Computed values

Task: estimate the HSE06 result for Cs<sub>2</sub>KRbMg<sub>2</sub>Cd<sub>2</sub>Sb<sub>4</sub> (No. 42) (uniaxial strain ε = +2.4% along [100]).
Answer: a 9.992 Å, lattice parameter b 9.756 Å, unit-cell parameter c 17.71 Å, mass per unit volume 4.428 g/cm3, mean NN distance 3.213 Å and minimum first-shell distance around Rb 3.736 Å

Task: estimate the r2SCAN+D3(BJ) result for PtV<sub>2</sub>Se<sub>6</sub> (No. 12) (ferromagnetically ordered).
Answer: a 13.03 Å, lattice parameter b 3.496 Å, unit-cell parameter c 8.426 Å, mass per unit volume 6.878 g/cm3, mean NN distance 2.471 Å and ∠(a, c) of the conventional cell 104.1 deg

In experiments on KSb (P21/c), a = 7.156, b = 6.917, c = 13.355 Å (diffraction, on the paper's own axes) and the density is 3.52 g/cm³ (X-ray).
Task: estimate the r²SCAN result for KSb (P21/c).
Answer: a 7.230 Å, lattice parameter b 6.997 Å, unit-cell parameter c 13.48 Å, mass per unit volume 3.455 g/cm3, mean NN distance 3.214 Å and ∠(a, c) of the conventional cell 115.0 deg

Task: estimate the r²SCAN result for CoCu (No. 164) (at 10 gigapascals).
Answer: a 2.457 Å, unit-cell parameter c 12.16 Å, mass per unit volume 9.598 g/cm3, mean NN distance 2.442 Å and minimum nearest-neighbour distance for Cu 2.457 Å

Task: estimate the r²SCAN result for TiVO<sub>4</sub> (No. 119) (-0.75% equibiaxial strain in (001)).
Answer: a 3.725 Å, unit-cell parameter c 9.568 Å, mass per unit volume 4.073 g/cm3, mean NN distance 1.907 Å, minimum first-shell distance around Ti 1.914 Å and d<sub>max</sub> from Ti to its first coordination shell 2.016 Å

Task: estimate the HSE06 result for BeZnHg3Te5 (Pm).
Answer: a 7.716 Å, lattice parameter b 4.449 Å, unit-cell parameter c 18.46 Å, mass per unit volume 6.958 g/cm3, mean NN distance 2.659 Å and ∠(a, c) of the conventional cell 98.14 deg

Task: estimate the r2SCAN+D3(BJ) result for fluorine (F) (No. 12) (remark: doubtful).
Answer: a 5.278 Å, lattice parameter b 3.101 Å, unit-cell parameter c 3.920 Å and mean NN distance 1.399 Å

Q: What does HSE06+D3 give for GaAl<sub>2</sub>Te<sub>3</sub> (No. 12)?
A: The a is 18.10 Å, the lattice parameter b is 4.076 Å, the unit-cell parameter c is 10.68 Å, the mass per unit volume is 4.446 g/cm3, the mean NN distance is 2.577 Å and the ∠(a, c) of the conventional cell is 106.1 deg.